Task: estimate the r²SCAN result for cubic Pd8Be7 [Pm-3m, #221].
Answer: total magnetic moment per atom 0.00 μB/atom

Q: What does r2SCAN+U give for orthorhombic Co2RuO4 [Imma, #74]?
A: The heat of formation is -1.25 eV per atom.

Task: estimate the r2SCAN+rVV10 result for orthorhombic OsSbSe [Pbca, #61].
Answer: heat of formation -0.22 eV per atom

Task: estimate the HSE06 result for rhombohedral YCrO3 [R3c, #161].
Answer: average altermagnetic spin splitting (HSE06) 0.027 eV

Q: What does r2SCAN+rVV10 give for FeScAlCrTe6 [Cm]?
A: The total magnetic moment per atom is 0.28 μB/atom.

Q: What does r2SCAN+rVV10 give for triclinic YAgTa2Te6 [P-1, #2] (without spin polarization)?
A: The volumetric mass density is 7.87 g/cm^3, the cohesive energy (E_coh) is 4.55 eV per atom and the density of states at the Fermi level is 0.267 per eV per atom.

Q: What does r²SCAN give for triclinic Ba2GeSiP4 [P1, #1]?
A: The calculated energy band gap is 0.20 eV.

Task: estimate the r²SCAN result for orthorhombic Y2PtGe [Amm2, #38].
Answer: volumetric mass density 8.16 g/cm^3, decomposition energy (negative if stable) 15 meV atom⁻¹, cohesive energy (E_coh) 5.63 eV per atom and density of states at the Fermi level 0.42 per eV per atom

Task: estimate the r²SCAN result for monoclinic Sr2MnOS3 [P2_1, #4].
Answer: heat of formation -1.99 eV per atom

Q: What does r²SCAN give for Cs2Ti2NbTe5 [P-6m2]?
A: The shear modulus is 25 GPa and the Young's modulus E is 63 GPa.

Task: estimate the r²SCAN result for monoclinic KAgFe2S4 [Pc, #7].
Answer: volumetric mass density 3.46 g/cm^3, decomposition energy (negative if stable) 61 meV atom⁻¹ and cohesive energy (E_coh) 3.79 eV per atom

Task: estimate the r²SCAN result for the (112) surface of MoB [I41/amd].
Answer: work function Φ 4.76 eV

Task: estimate the r2SCAN+U result for triclinic Mn4GaGeW2O12 [P-1, #2].
Answer: largest atom-resolved magnetic moment 4.18 μ_B, volume magnetization μ_0M 0.00 T and E(lowest non-FM order) − E(FM) -46 meV per magnetic atom

Q: What does r²SCAN give for tetragonal KClF4 [I4/mcm, #140]?
A: The calculated energy band gap is 4.01 eV.

Q: What does r²SCAN give for monoclinic Ba3MgTe4 [P2/m, #10]?
A: The heat of formation is -1.80 eV per atom.

Q: What does PBEsol+DMFT at 600 K with a fixed double counting, paramagnetic give for monoclinic Sc2VN3 [C2/m, #12] (double counting: fixed, bands: pbesol, kelvin: 600)?
A: The band gap of the paramagnetic state from DMFT is 0.0 eV, the effective mass enhancement from dynamical mean-field theory is 2.18, the DMFT-calculated electronic heat capacity coefficient per f.u. is 18.4 mJ/(mol K²), the largest long-time local moment (z component, paramagnetic DMFT) is 1.02 μ_B and the largest unscreened (instantaneous) local moment along one axis within DMFT is 1.94 μ_B.

Q: What does r2SCAN+U give for orthorhombic BaCo2GeO6 [Cmcm, #63]?
A: The heat of formation is -1.92 eV per atom.

Task: estimate the r2SCAN+rVV10 result for triclinic Ir2WO7 [P-1, #2].
Answer: heat of formation -1.45 eV per atom

Q: What does r²SCAN give for MgHg2CoTe4 [I-42m]?
A: The shear modulus is 15 GPa and the Young's modulus E is 40 GPa.

Q: What does r²SCAN give for orthorhombic FeNi2Ge3 [Pnma, #62]?
A: The volume per atom is 13.4 Å^3/atom.

Q: What does r2SCAN+U give for trigonal Li3Co2CrO6 [P-3m1, #164]?
A: The stabilisation energy of spiral magnetic order with respect to the lowest-energy collinear order is 1.9 meV per magnetic atom, the twist rate of the spin spiral is 846 ° per nm, the pitch length of the magnetic spiral is 4 Å and the deviation from collinearity of the nearest mutually rotated spins in the spin spiral is 60 deg.

Task: estimate the r2SCAN+U+rVV10 result for CoSn2O6 [P-1].
Answer: volume per atom 11.4 Å^3/atom

Task: estimate the r²SCAN result for orthorhombic MgFeAg2 [Pmma, #51].
Answer: volumetric mass density 7.56 g/cm^3, decomposition energy (negative if stable) 76 meV atom⁻¹ and density of states at the Fermi level 0.45 per eV per atom

Task: estimate the r²SCAN result for tetragonal CeHSe(112) [I4_1md, #109] (remark: may be polar).
Answer: specific surface energy 1.09 J/m2

Q: What does r²SCAN give for pyrite-type NiS2?
A: The K_0 is 94 GPa.
Experiment gives it a bulk modulus of 109 GPa (vaesite, linear P-V fit to 4 GPa, static compression).

Q: What does r²SCAN give for trigonal Fe2Co3In [P-3m1, #164]?
A: The largest atom-resolved magnetic moment is 3.03 μ_B, the volume magnetization μ_0M is 1.57 T, the abs(P(E_F)) is 8 % and the E(lowest non-FM order) − E(FM) is 86 meV per magnetic atom.

Task: estimate the r²SCAN result for rhombohedral Tl5Gd3O12 [R-3, #148].
Answer: volume per atom 15.3 Å^3/atom

Q: What does r²SCAN give for the (111) surface of TiMnH [Pmma]?
A: The work function Φ is 4.13 eV.

Task: estimate the r²SCAN result for brown phase BaNd2CuO5.
Answer: volume per atom 14.6 Å^3/atom
In the lab, it shows a volume of 14.49 Å³/atom (diffraction).

Q: What does r²SCAN give for monoclinic SrCoSb2S5 [P2_1/m, #11]?
A: The calculated energy band gap is 0.29 eV.

Q: What does r2SCAN+rVV10 give for rhombohedral Cd17Br32 [R-3, #148]?
A: The K_0 is 24 GPa.

Task: estimate the r²SCAN result for tetragonal La2MnIrN4 [P4/mmm, #123].
Answer: volume per atom 13.9 Å^3/atom